DFT results

ZrRuN2 in R-3m, #166; HSE06@PBE; calculated Eg: 1.7 eV
ordered Ga0.5Al0.5N in P3m1, #156, 50% unlike-species pairs, P3m1 ordering; SevenNet-0+D3(BJ) (machine-learned potential); relative energy vs. the P3m1 ordering with 25% heteroatomic pairs: 1.000 meV per atom
ordered Ti0.5Zr0.5O2 in I-4m2, #119, using the HfZrO4 cell parameters; PBE0; calculated Eg: 4.3 eV; vs expt.: unstrained Ti0.5Zr0.5O2 (alloy, Pbcn): band gap = 3.65 eV (diffuse reflectance at room temperature)
HoCoCd2Ga3 in P-4m2; DFT-PBE; lattice parameter a: 4.364 Å; unit cell dimension c: 7.176 Å; density: 7.994 g/cm3; average nearest-neighbor distance: 2.716 Å; shortest bond length from Cd to its first coordination sphere: 2.615 Å; d_max from Cd to its first coordination shell: 3.088 Å
Zn2Sn3O8 in C2/m, #12; DFT-PBEsol (remark: doubtful); mh* (harmonic average over directions): 2.442 mₑ
TiNbCo6 in P-6m2, #187; DFT-PBEsol (remark: doubtful); density: 8.984 g/cm3; average nearest-neighbor distance: 2.463 Å; unit cell dimension c: 4.097 Å
double perovskite Ba2NaReO6; DFT-PBEsol; ΔHf: -2.4 eV/atom
HfTaAlC in P-3m1, #164, 0% unlike-species pairs, P-3m1 ordering; DFT-PBEsol; DOS near EF (about ±0.4 eV): 0.316 states/eV per atom
ZrGeSi2O8 in Pm; SevenNet-0 (machine-learned potential); cell volume per atom: 10 Å^3/atom
MgHg3Zn2S6 in P3m1, #156; PW91; mh* (harmonic average over directions): 0.185 mₑ
InGa2As3 in P6_3mc, #186; DFT-PBEsol; stiffness matrix element C44: 28.17 GPa; VRH Poisson's ratio: 0.269; empirically estimated Vickers hardness: 5.160 GPa; aggregate compressional wave velocity VP: 4.469 km s⁻¹; isotropic aggregate VS: 2.511 km s⁻¹; Debye temperature ΘD from the average sound velocity: 286.6 K
TiCoNi2Al2 in P3m1, #156, +1% (0001) biaxial strain; WC; DOS near EF (about ±0.2 eV): 0.796 states/eV per atom; strain energy per atom: 2.727 meV per atom; average in-plane stress (tensile positive): 3.770 GPa
Sn5Ge7 in P3, #143, +3.6% shear deformation between [0001] and [11-20]; GFN1-xTB (tight binding); strain energy per atom: 2.333 meV per atom; shear stress σs: 0.737 GPa
AsI3 in R-3, +0.8% uniaxial strain along [1-100]; PBEsol+D3(BJ); conduction-band effective mass: 0.71 mₑ
W2MoSi6 in C222, -1% biaxial strain in the (001) plane; DFT-PBE; cell volume per atom: 13 Å^3/atom
HfPdSe4 in P2/m, #10; vdW-DF; ΔHf: -0.8 eV/atom